First-principles data

LAK gives Co4Pd3Ni [Amm2] a magnetization M of 1.18 μB/atom. MACE-MPA-0 (machine-learned potential) gives Nb2PtNiSi2 [P21/m, No. 11] a Voigt–Reuss–Hill shear modulus of 101.4 GPa and a Hill-averaged Young's modulus of 266.5 GPa. CHGNet 0.3.0 (machine-learned potential) predicts that α-BiFeO3 ((0001) plane strained biaxially by +3%, remaining dimensions unchanged) has a strain-induced change in total energy of 14.81 meV atom⁻¹ and a ⟨σ∥⟩ (tension positive) of 5.683 GPa. optB88-vdW gives MgZn3S2Se2 [P3m1, No. 156] a theoretical band gap Eg of 1.79 eV. r2SCAN+D3(BJ) predicts that ZrCl4 [P2/c] (at 6 GPa) has a me* of 1.25 m0. DFT-PBE predicts that KAlHf2S5O [Amm2, No. 38] has a heat of formation of -1.51 eV/atom. RPBE gives Li8Se3O [Pm-3m, No. 221] a me* of 0.42 m0. MACE-MPA-0 (machine-learned potential) gives K2Ca2AsBi [P4mm, No. 99] (remark: without LO-TO splitting) a highest-frequency Γ mode without LO–TO splitting of 188 1/cm. In the lab, Ag (Fm-3m) shows a density of 10.5 g/cm³ (pure). DFT-PBEsol predicts that bcc Ag has a crystallographic density Dx of 10.65 g/cm^3, an average nearest-neighbor distance ⟨dNN⟩ of 2.796 angstrom, a cell parameter a of 3.228 angstrom and an average Ag-site bond length (8 nearest neighbors) of 2.796 angstrom. DFT-PBE gives LiAgGeO3 [Pmm2, No. 25] ([001] axis strained uniaxially by -1%) a cell parameter a of 3.087 angstrom, a b lattice parameter of 10.71 angstrom, a c of 5.059 angstrom, a crystallographic density Dx of 4.677 g/cm^3, an average nearest-neighbor distance ⟨dNN⟩ of 1.870 angstrom and a shortest bond length from Ag to its first coordination sphere of 2.234 angstrom. DFT (LDA) gives cubic SrTiO3 (remark: doubtful) a reciprocal of the direction-averaged inverse hole effective mass of 1.259 m0. EAM (force field) predicts that CoCu3 [Pmmm, No. 47] has a lowest zone-center optical phonon frequency (negative if imaginary) of 113.0 1/cm. DFT-PBEsol gives FeCu3 [P4/mmm, No. 123] (+1.2% isotropic strain within the (001) plane) a perpendicular strain ε⊥ along the (001) normal of -1.649 %. DFT-PBE gives HfW2GeO8 [P4/mmm, No. 123] (remark: doubtful: it includes the strain energy of another functional's geometry) a heat of formation of -1.97 eV/atom. DFT-PBE gives Nb2AsP [Imm2, No. 44] ([001] axis strained uniaxially by -0.75%) an atomic volume of 17.0 Å^3/atom. DFT (r2SCAN) gives Sc3RuIr2P3 [Amm2] (+2% biaxial strain in the (010) plane) a theoretical band gap Eg of 0.00 eV. DFT-PBEsol gives AgReO4 scheelite (remark: doubtful) a reciprocal of the direction-averaged inverse hole effective mass of 2.136 m0. Experimentally, MgF2 (P42/mnm) has a band gap of 12.4 eV (reflectance). HSE06@PBE gives rutile MgF2 (TiO2 (rutile) type input geometry) a theoretical smallest valence-to-conduction band gap at the same k-point of 9.683 eV. In the lab, Ag2O (Pn-3m) shows a band gap of 1.2 eV (300 K). DFT (LDA) predicts that cubic Ag2O [Pn-3m] (remark: doubtful: the gap is so narrow that the bands may be crossed or inverted) has a theoretical band gap Eg of 0.11 eV. DFT (LDA) gives BiAsSeTe2 [R3m, No. 160] an atomic volume of 27.7 Å^3/atom. DFT-PBEsol predicts that NaCl-type LaSe (at 1.5 GPa) has a density of states within about 0.2 eV of the Fermi energy of 0.570 states/eV per atom and a mean magnitude of the group velocity on the Fermi surface of 7.156 10⁵ m/s. DFT-PBEsol predicts that SbFeSe3 [R3, No. 146] ([11-20] axis strained uniaxially by -1.6%) has an average strain perpendicular to the loading direction of 0.652 %. DFT-PBE gives ZrSn3O8 [P-4m2] an atomic volume of 14.4 Å^3/atom. DFT-PBE predicts that Ba2MgCl4I2 [I4/mmm, No. 139] has a reciprocal of the direction-averaged inverse hole effective mass of 1.466 m0. When unstrained Nb2AlC (P63/mmc) is measured, the band gap is 0 eV (a metal, no gap). r2SCAN+rVV10 gives Nb2AlC [P63/mmc, No. 194] (in the unit cell of Zr2AlC) a theoretical band gap Eg of 0.00 eV. DFT-PBEsol predicts that ZrAlC2 [P4/mmm, No. 123] has a K0 of 198 GPa. DFT (LDA) predicts that Cd2SeTe [R-3m] has a heat of formation of -0.34 eV/atom. Measurements on AgTe (empressite, Pnma) find a density of 7.51 g/cm³ (298 K, specific gravity). DFT-PBE predicts that AgTe [P63/mmc, No. 194] has a crystallographic density Dx of 7.680 g/cm^3, an average nearest-neighbor distance ⟨dNN⟩ of 2.945 angstrom, a cell parameter a of 4.490 angstrom, a c of 5.832 angstrom and a minimum Ag–neighbor distance d_min of 2.916 angstrom. DFT-PBE predicts that Ga3NPAs [P3m1, No. 156] has a density of states within about 0.2 eV of the Fermi energy of 0.084 states/eV per atom. r2SCAN+rVV10 gives InGaAlP3 [P3m1] (-1.5% uniaxial strain along [1-100]) a theoretical band gap Eg of 1.33 eV. DFT (LDA) predicts that Cd3ZnSe4 [Pm, No. 6] has a me* of 0.05 m0. RPBE predicts that a sheet of NbWS4 (+2.4% biaxial strain in its plane) has a density of states within about 0.2 eV of the Fermi energy of 0.418 states/eV per atom.